DFT results

When monoclinic TiZr₃Si₄ in Pm, monoclinic ([010] axis strained uniaxially by -3%) is calculated with GGA-PBEsol, the volume is 16.4 Å³ per atom.
When trigonal In₂CuAg in P3m1, trigonal is calculated with MACE-MPA-0 (machine-learned potential) (remark: without LO-TO splitting), the ω_max(Γ) is 174 cm-1.
When orthorhombic BiSbS₂I₂ in Pmn2₁, orthorhombic ([100] axis strained uniaxially by +0.5%) is calculated with PBE+D3(BJ), the lattice constant a is 4.121 Å, the unit cell dimension b is 8.432 Å, the c is 10.16 Å, the theoretical density is 6.103 g/cm3, the average nearest-neighbour interatomic distance is 2.772 Å and the minimum distance from Bi to its nearest neighbors is 2.645 Å.
When tetragonal Ga₃In₂As₅ in I4̄m2, tetragonal ([110] axis strained uniaxially by +1.5%) is calculated with GGA-PBEsol, the strain energy E_s is 1.071 meV/atom and the uniaxial stress (+ tensile, − compressive) is 0.951 GPa.
We ran GGA-PBEsol on tetragonal AlYN₂ in P4/mmm, tetragonal and found that its harmonic mean of the directional hole effective masses is 0.221 m_0, its Voigt–Reuss–Hill shear modulus is 139.6 GPa, its Young's modulus (Voigt–Reuss–Hill average) is 335.2 GPa, its stiffness matrix element C11 is 376.7 GPa and its stiffness matrix element C12 is 76.61 GPa.
We ran GGA-PBEsol on Sr2ZrTiO6 in I4/m (+3.6% shear strain between [100] and [001]) and found that its average nearest-neighbour interatomic distance is 2.091 Å, its minimum distance from O to its nearest neighbors is 1.954 Å and its maximum distance from O to its first-shell neighbors is 2.089 Å.
We ran GFN1-xTB (tight binding) on monoclinic AlGa₂As₃ in Cm, monoclinic and found that its Voigt–Reuss–Hill shear modulus is 27.78 GPa, its Young's modulus (Voigt–Reuss–Hill average) is 71.93 GPa, its ω_max(Γ) of the simulation cell is 320.6 cm-1 and its ΔE vs. Imm2 order is 2.591 meV/atom.
When Bi3SbTe6 in R3m (-0.5% biaxial strain in the (0001) plane) is calculated with rev-vdW-DF2, the strain energy E_s is 0.393 meV/atom and the mean in-plane stress σ_∥ (positive = tensile) is -0.290 GPa.
When a freestanding sheet of TaSbBr is calculated with GGA-PBE (remark: without LO-TO splitting), the ω_max(Γ) is 216 cm-1.
We ran HSEsol on rhombohedral Hg₂STe in R3m, rhombohedral (same cell size and shape as Cd₂STe) and found that its theoretical band-gap energy is 0.00 eV.
When cubic GaSrLi₃Te₄ in P4̄3m, cubic is calculated with PET-OMAD-S (machine-learned potential), the formation enthalpy is -0.71 eV per atom.
When rock-salt CsBr in Fm3̄m, cubic (under 3 GPa pressure) is calculated with GGA-PBE (remark: without LO-TO splitting), the ω_max(Γ) is 98 cm-1. Measurements on CsBr (Pm-3m) at ambient pressure find a highest zone-centre phonon of 76.39 cm⁻¹ (measured phonon dispersion).
We ran r²SCAN on rhombohedral MgHgSe₂ in R3m, rhombohedral and found that its total-energy difference E − E_P3m1 is 3.11 meV/atom.
We ran PBE+U on monoclinic PtMnLu₂O₆ in P2₁/c, monoclinic and found that its lattice constant a is 5.310 Å, its unit cell dimension b is 5.670 Å, its c is 9.456 Å and its β angle of the conventional unit cell is 123.9 deg.
We ran HSE on tetragonal Al₂LuLaO₆ in I4̄2m, tetragonal and found that its theoretical band-gap energy is 5.40 eV.
We ran GGA-PBEsol on orthorhombic VCrSe₄ in Imma, orthorhombic and found that its electronic DOS in a window of about ±0.4 eV centered on the Fermi energy is 0.702 states/eV per atom, its spin polarization near E_F is 61.55 % and its largest on-site spin moment is 2.649 μ_B.
When orthorhombic Ga₈Cd₃ in Immm, orthorhombic is calculated with PET-OMat-S (machine-learned potential) (remark: without LO-TO splitting), the ω_max(Γ) is 227 cm-1.
When a freestanding sheet of MoSSe is calculated with GGA-PBE (remark: doubtful), the ionization potential is 6.03 eV.
When hexagonal W₂SeTe₃ in P6̄m2, hexagonal (P3m1-ordered, unlike-pair fraction 0%) is calculated with rev-vdW-DF2, the harmonic mean of the directional hole effective masses is 0.602 m_0 and the relative energy taking the P3m1 atomic ordering with 7% unlike-species pairs as zero is 1.819 meV/atom.
When hexagonal TiGe in P6₃/mmc, hexagonal is calculated with GGA-PBE, the incompressibility is 81 GPa.
When ScInGa2O6 in R3 (-1.5% biaxial strain in the (0001) plane) is calculated with r²SCAN, the effective mass of electrons is 0.31 m_0.
When zinc-blende ZnS in F4̄3m, cubic ([110] axis strained uniaxially by -1.6%) is calculated with GGA-PBE, the ε_s is 9.3. Measurements on unstrained ZnS (F-43m) find a static permittivity of 8.9 (300 K, oscillator fit to infrared reflectivity).
When wurtzite HgTe in P63mc (+2.4% biaxial strain in the (11-20) plane) is calculated with SevenNet-l3i5 (machine-learned potential), the volume is 38.0 Å³ per atom. Measurements on unstrained HgTe (F-43m) find a volume of 34.01 Å³/atom (diffraction).
We ran GGA-PBE on tetragonal TaTiVC₃ in I4mm, tetragonal ((001)-plane biaxial strain: -0.8%) and found that its electronic DOS in a window of about ±0.2 eV centered on the Fermi energy is 0.432 states/eV per atom, its strain energy E_s is 2.836 meV/atom and its mean in-plane stress σ_∥ (positive = tensile) is -5.829 GPa.